When LuYPd₄Al₂ (space group P6̄m2) is calculated with HISS, the calculated bandgap is 0.00 eV.

When Ta₃Nb₄ (space group I4/mmm) (under biaxial strain of -2.4% in the (001) plane) is calculated with MS-B86bl, the calculated bandgap is 0.00 eV.

We ran HSEsol on Zr₂NiAl₈ (space group P4/mmm) and found that its calculated bandgap is 0.00 eV.

We ran r²SCAN on Al₅P₄As (space group I4̄m2) (-2.4% strain applied along the [100] axis) and found that its calculated bandgap is 1.59 eV.

When Pb₂MgSn₂S₅ (space group R3̄m) is calculated with r²SCAN (remark: doubtful: the gap is so narrow that the bands may be crossed or inverted), the calculated bandgap is 0.13 eV.

When MgBe₂Zn₂Se₅ (space group R3m) is calculated with HSE, the calculated bandgap is 3.11 eV.

When Zr₄O (space group Pm3̄m) is calculated with LDA, the calculated bandgap is 0.00 eV.

We ran LDA (VWN) on BaS (space group R3m) (on the lattice of SrS) and found that its calculated bandgap is 1.83 eV. Measurements on unstrained BaS (NaCl structure, Fm-3m) find a band gap of 3.81 eV (2 K, indirect, X-Gamma).

When stannite Ag₂CoSnS₄ (under biaxial strain of +1.6% in the (100) plane) is calculated with r2SCAN+rVV10, the calculated bandgap is 0.59 eV.

We ran MS0 on FeNiP (space group P6̄2m) (shear strain of +3.6% between the [112̄0] and [0001] directions) and found that its calculated bandgap is 0.00 eV.

When tungsten monosulfide (space group P6̄m2) is calculated with LDA, the calculated bandgap is 0.00 eV.

We ran r²SCAN on MgZrTeO₆ (space group P312) (under biaxial strain of +2% in the (112̄0) plane) and found that its calculated bandgap is 3.02 eV.

We ran HISS on AgAlSiSe₄ (space group I4̄) (-1% strain applied along the [001] axis) and found that its calculated bandgap is 3.34 eV.

When CaZrBi2 (space group C2/m) is calculated with GGA-PBEsol, the calculated bandgap is 0.00 eV.

We ran AK13 on gamma-tungstia (-3% strain applied along the [100] axis) and found that its calculated bandgap is 2.47 eV. In the lab, unstrained WO3 (P21/c) shows a band gap of 2.7 eV.

When wurtzite zinc telluride is calculated with SCAN+rVV10, the calculated bandgap is 1.66 eV. Experiment gives ZnTe (P63mc) a band gap of 2.3 eV (nanostructure, micro-photoluminescence of single nanowires at room temperature).

When Zr₂RuIn (space group P4/mmm) (in the unit cell of Zr₂FeIn) is calculated with mBEEF (remark: doubtful: it relaxed to a cell whose proportions differ from the given one's by over 8%), the calculated bandgap is 0.00 eV.

When MgAg₂Se₄ (space group I4₁/a) is calculated with GGA-PBEsol, the calculated bandgap is 0.00 eV.

When RuWO₄ (space group I4₁md) is calculated with SG4 (remark: doubtful: the gap is so narrow that the bands may be crossed or inverted), the calculated bandgap is 0.03 eV.

When Li₁₂BiSb₃ (space group Pm3̄m) is calculated with HSE, the calculated bandgap is 0.91 eV.

We ran HSE12s+SOC on Ru₂AlNi (space group Pmm2) and found that its calculated bandgap is 0.00 eV.

When HfSSe (space group P2₁/m) is calculated with GW (G0W0@r2SCAN), the calculated bandgap is 1.72 eV.

When A-type yttrium sesquioxide is calculated with GLLB-SC, the calculated bandgap is 7.54 eV. When Y2O3 (Ia-3) is measured, the band gap is 5.6 eV (approximate value).

When CsKBe2Br6 (space group Cm) is calculated with HSE, the calculated bandgap is 5.53 eV.

When Fe₂Ni₃Pt (space group P4/mmm) is calculated with HSEsol (remark: doubtful: it relaxed to a cell whose proportions differ from the given one's by over 8%), the calculated bandgap is 0.00 eV.

When Na2HgBr4 (space group Cmmm) is calculated with AM05, the calculated bandgap is 1.92 eV.

We ran HISS on HfZr₂Pd (space group P4/mmm) and found that its calculated bandgap is 0.00 eV.

When Zr₄Si₃Ge₅ (space group Cm) is calculated with HISS+SOC, the calculated bandgap is 0.00 eV.

We ran HSE03+SOC on LaTaSbO (space group P4/nmm) and found that its calculated bandgap is 0.00 eV.

When C15 LaPt₂ (space group Fd3̄m) is calculated with r²SCAN, the calculated bandgap is 0.00 eV. Measurements on it find a band gap of 0 eV (a metal, no gap).

We ran HSE on copper indium disulfide (space group P3m1) and found that its calculated bandgap is 1.50 eV. When CuInS2 (tetragonal, I-42d) is measured, the band gap is 1.5 eV (direct).

When HfZn₂ (space group P3̄m1) is calculated with optB86b-vdW, the calculated bandgap is 0.00 eV. When HfZn2 (cubic Laves, MgCu2 type, Fd-3m) is measured, the band gap is 0 eV (a metal, no gap).